{"formula": "Si2GeSn", "sg": "P3m1", "xc": "MACE-MPA-0 (machine-learned potential)", "cell volume per atom [A^3/atom]": 24.8}
{"formula": "orthorhombic ordered PtGe₀.₅Si₀.₅", "sg": "#26", "xc": "DFT-PBE", "cell volume per atom [A^3/atom]": 16.2}
{"formula": "monoclinic ScGaAl₂O₆", "sg": "#8", "xc": "DFT-PBEsol", "cell volume per atom [A^3/atom]": 10.6}
{"formula": "monoclinic In₄Ga₂P₃As₃", "sg": "#8", "xc": "PET-OMat-S (machine-learned potential)", "cell volume per atom [A^3/atom]": 26.1}
{"formula": "Cs2Mg2Cl3I3", "sg": "Pm", "xc": "DFT-PBEsol", "cell volume per atom [A^3/atom]": 34.7}
{"formula": "cubic ordered Sn₀.₃₇₅Si₀.₁₂₅Ge₀.₅", "sg": "#215", "xc": "GFN1-xTB (tight binding)", "cell volume per atom [A^3/atom]": 26.7}
{"formula": "orthorhombic ordered CdSe₀.₈S₀.₂", "sg": "#22", "xc": "DFT-PBE", "cell volume per atom [A^3/atom]": 29.0}
{"formula": "cubic ordered Sc₀.₂₅In₀.₇₅N", "sg": "#221", "xc": "DFT-PBE", "cell volume per atom [A^3/atom]": 13.0}
{"formula": "B1 lead telluride", "xc": "MACE-MPA-0 (machine-learned potential)", "cell volume per atom [A^3/atom]": 35.4, "experimental value": "volume = 33.73 Å³/atom (diffraction)"}
{"formula": "orthorhombic Ba₂YScSe₅", "sg": "#36", "xc": "DFT-r2SCAN", "cell volume per atom [A^3/atom]": 29.7}
{"formula": "Ga2TeSe", "sg": "P-6m2", "xc": "PBE+D3(BJ)", "cell volume per atom [A^3/atom]": 27.2}
{"formula": "NdB4C2", "sg": "P4/mmm", "xc": "DFT (LDA)", "cell volume per atom [A^3/atom]": 8.9}
{"formula": "RbWO3", "sg": "Pm-3m", "xc": "DFT (LDA)", "cell volume per atom [A^3/atom]": 12.2}
{"formula": "trigonal MgSn₂Br₆", "sg": "#162", "xc": "DFT (LDA)", "cell volume per atom [A^3/atom]": 29.4}
{"formula": "GeBiSbTe4", "sg": "R3m", "xc": "r²SCAN+rVV10", "cell volume per atom [A^3/atom]": 31.9}
{"formula": "paraelectric lithium niobate", "sg": "#167", "xc": "DFT-PBE", "cell volume per atom [A^3/atom]": 10.9, "experimental value": "volume = 10.29 Å³/atom (diffraction)"}